| compound | symmetry | case | functional | remark | result | experiment |
|---|---|---|---|---|---|---|
| Sr2BeN2 | I4/mmm | - | r2SCAN+rVV10 | - | calculated smallest direct gap 1.28 eV | - |
| BaPdBr6 | R-3 | - | rev-vdW-DF2 | - | net magnetic moment μ 0.00 μ_B/atom | - |
| LaNiSbH2 | P63/mmc | - | r2SCAN | - | formation energy -0.77 eV per atom | - |
| NdPt3BeB | No. 187 | - | r2SCAN+rVV10 | - | V/N 14.8 A^3/atom | - |
| hexagonal Laves phase Mg2Ir3Si | - | - | a learned potential, at 300 K with vibrations, on a structure that the potential relaxed and DFT didn't | - | volume at 300 K from a machine-learned potential including vibrational effects 15.39 A^3/atom | - |
| Ag2AlBS4 | No. 121 | - | r2SCAN | - | mass density 4.24 g cm⁻³; energy relative to competing phases 95 meV per atom; cohesion energy 3.96 eV per atom | - |
| CaMgIn4Sn2 | No. 123 | - | r2SCAN, from the optical spectrum | - | ωp,intra 7.55 eV | - |
| Zr5Pb3S | No. 193 | - | r2SCAN | - | net magnetic moment μ 0.00 μ_B/atom | - |
| Tl3AsSe3 | R3m | - | DD-r2SCANH with spin-orbit coupling | - | offset of the lowest direct gap above the band gap computed with DD-r²SCANH 0.00 eV | - |
| LaTcPO | No. 129 | - | r2SCAN | the magnetic order is undecided | net magnetic moment μ 0.00 μ_B/atom | - |
| BiF | No. 164 | - | r2SCAN | - | mass density 8.55 g cm⁻³; energy relative to competing phases 134 meV per atom; cohesion energy 3.19 eV per atom | - |
| Hf2S | No. 194 | - | HSE06+D3 | - | mass density 11.56 g cm⁻³ | density = 11 g/cm³ (x-ray) |
| CsPtTl | No. 11 | spin-paired calculation | r2SCAN | - | calculated energy band gap 0.00 eV | - |
| KLaTi2O6 | No. 38 | - | r2SCAN | - | V/N 11.9 A^3/atom | - |
| marcasite-type OsTe2 | - | element: Te | r2SCAN+rVV10, harmonic | - | lowest zone-center optical phonon frequency from r2SCAN (imaginary modes shown as negative) 97 cm⁻¹; highest q = 0 phonon frequency from the analytic part of the r2SCAN dynamical matrix 233 cm⁻¹; lowest wavenumber of the cell-doubling phonons calculated with r2SCAN (negative if imaginary) 61 cm⁻¹; max. imag. phonon freq. (r2SCAN, listed as negative, 0 if none) 0 cm⁻¹; highest lattice vibrational frequency from the r2SCAN meta-GGA 243 cm⁻¹; phonon DOS centroid (r2SCAN) 160 cm⁻¹ | - |
| NaOH | Imm2 | - | G0W0@r2SCAN | - | lowest direct r2SCAN+G0W0 bandgap 7.60 eV; smallest vertical gap minus band gap by single-shot GW on r2SCAN orbitals 0.00 eV | - |
| CoScO3 | No. 161 | - | r2SCAN | - | static k value 15.4 | - |
| CaPdAl | No. 57 | - | r2SCAN, for the best-conducting or the mean polarisation | - | first plasmon energy Ep (best-conducting or mean polarisation) 11.66 eV | - |
| RbLi3O2 | No. 12 | - | r2SCAN | - | net magnetic moment μ 0.00 μ_B/atom | - |
| ScZrPCl2 | No. 156 | - | r2SCAN+rVV10 | - | V/N 21.2 A^3/atom | - |
| BaAg2Hg2O4 | No. 125 | - | r2SCAN | - | V/N 18.3 A^3/atom | volume = 18.11 Å³/atom (diffraction) |
| Pb2IBr2Cl | No. 26 | - | r2SCAN+rVV10 | - | effective hole mass mh* along the direction of largest mass 1.13 m₀; splitting between the top two valence bands at the VBM 0.31 eV; closest approach in energy of the next band to the lowest conduction band in the vicinity of the CBM 0.10 eV; closest approach in energy of the top valence band to the next lower band around the VBM 0.25 eV; mean effective mass m* of the heavier charge carrier 0.76 m₀; mean effective mass ratio max(me*, mh*)/min(me*, mh*) 1.07 | - |
| K6Ba3P4 | No. 160 | - | PBEsol | - | formation energy -0.56 eV per atom | - |
| CsCl-type PdAl | - | - | PBEsol | - | resistivity ρ at 300 K 7.9 micro-ohm cm | - |
| KBaCoF6 | F-43m | - | r2SCAN+U | - | V/N 14.3 A^3/atom | - |
| Heusler MgNi2In | No. 225 | - | r2SCAN | - | ω_log (r2SCAN) 12.7 meV; product λ⟨ω²⟩ of EPC constant and mean square phonon frequency 65 meV² | - |
| BaTa2Se4 | Imm2 | - | r2SCAN | - | mass density 7.67 g cm⁻³; cohesion energy 5.26 eV per atom | - |
| CsGdS4 | No. 125 | - | r2SCAN+rVV10 | - | V/N 25.6 A^3/atom | - |
| Re2CuAl2 | No. 139 | - | r2SCAN+rVV10 | - | mass density 11.91 g cm⁻³; energy relative to competing phases 24 meV per atom; cohesion energy 5.80 eV per atom; Fermi-level density of states 0.35 per eV per atom | - |
| Pb2ThGe2O8 | No. 166 | - | HSE06 | - | calculated smallest direct gap 4.73 eV | - |
| Ag2Al2Te3S | No. 5 | - | r2SCAN+rVV10 | - | mass density 5.15 g cm⁻³; energy relative to competing phases 37 meV per atom; cohesion energy 3.55 eV per atom | - |
| perovskite-type LuRh3B | - | - | r2SCAN+rVV10 | the magnetic order is undecided | maximum local magnetic moment 0.14 μB; Js 0.07 T; Fermi-level spin polarization magnitude 6 %; min(E_non-FM) − EFM 2 meV per magnetic atom | - |